Computed values

GeO2 (space group P1) / PW91 / volume: 19.4 Å³ per atom; vs observed: GeO2 (P42/mnm): volume = 9.20 Å³/atom (diffraction)
B1 PbS / PW91 / volume: 26.9 Å³ per atom; vs observed: volume = 25.86 Å³/atom (120 K, diffraction)
tetragonal PbBr2 (space group P42/mnm) / AM05 / volume: 38.8 Å³ per atom; vs observed: PbBr2 (Pnma): volume = 30.34 Å³/atom (diffraction)
tetragonal MnAgGdO4 (space group P4/nmm) / PBE+U / volume: 12.7 Å³ per atom